We ran MACE-MPA-0 (machine-learned potential) on a (001) slab of LaZrCu (Cmcm, #63) (9.9 Å film) and found that its γ_surf is 1.00 J m-2.
We ran PBEsol on CaZrP2O8 (C2/m, #12) and found that its volume per atom is 13.2 A^3/atom.
We ran r2SCAN on a neutral Te vacancy (VTe) (site 2 of 2) in NbW2S4Te2 (P1, #1) (36-atom cell) and found that its D(E) averaged from about 0.4 eV below to about 0.4 eV above E_F is 0.361 states/eV per atom.
We ran PBEsol+DMFT on Mo3VTe8 (Pmm2, #25) and found that its largest local d moment surviving at long times in the paramagnet is 0.581 Bohr magnetons and its largest instantaneous d-shell magnetic moment is 1.970 Bohr magnetons.
When a (11-20) slab of lead metastannate (R-3c, #167) (11.6 Å film) is calculated with HSE06, the theoretical bandgap is 2.49 eV. Measurements on bulk PbSnO3 (Fd-3m) find a band gap of 2.8 eV (powder, UV-vis diffuse reflectance).
We ran r²SCAN+D3(BJ)-ATM on a (11-20) slab of CdTiTeO6 (P312, #149) (5.2 Å film) and found that its electron affinity χ is 5.42 eV.
We ran PBEsol on a neutral Ga vacancy (VGa) (next to 1 In and 3 Te) in a sheet of In3Ga3STe5 (60-atom cell, from the pure elements) and found that its formation energy is 2.16 eV.
We ran WC on a substitutional I impurity at the Se site (ISe) (site 2 of 3) in Pb7S4Se3 (P1, #1) (1 in 6) (remark: doubtful: it includes the strain energy of another functional's geometry) and found that its energy of substitution is 0.68 eV.
We ran PBEsol on a (010) slab of antipolar orthorhombic zirconia (10.0 Å film) and found that its ionization energy is 7.15 eV.
We ran r2SCAN on FeCuTi4Si4 (Cm, #8) and found that its D(E) averaged from about 0.4 eV below to about 0.4 eV above E_F is 0.619 states/eV per atom and its mixing energy relative to FeTi2Si2 and CuTi2Si2 in the C2/m structure is 25.23 meV atom⁻¹.
We ran HISS on a thin film exposing the (110) face of Ir4Rh4Ni (about 11 Å thick (on the ordered crystal's own axes), with Pd for the outermost Ir) and found that its D(E) averaged from about 0.2 eV below to about 0.2 eV above E_F is 0.833 states/eV per atom.
We ran SOGGA on Ti2TaSi6 (C222, #21) and found that its D(E) averaged from about 0.4 eV below to about 0.4 eV above E_F is 0.318 states/eV per atom.
We ran HSE06 on a (110) slab of ZrMoO4 (I4_1/amd, #141) (8.8 Å film) and found that its average nearest-neighbor distance is 2.072 angstrom, its separation of the film's two opposite outermost atomic planes is 7.112 angstrom and its smallest interatomic separation is 1.994 angstrom.
When YZrCo2 (P4/mmm, #123) is calculated with r2SCAN, the D(E) averaged from about 0.4 eV below to about 0.4 eV above E_F is 0.475 states/eV per atom, the degree of spin polarisation around E_F is 35.54 % and the maximum spin magnetic moment on a single atom is 1.339 Bohr magnetons.
When the (100) surface of Ti3CuGa3 (C2/m) (9.8 Å film) is calculated with r2SCAN, the work function φ is 3.89 eV.
When a (110) slab of W5Mo (P4/mmm, #123) (8.9 Å film) is calculated with r2SCAN, the work function φ is 4.87 eV.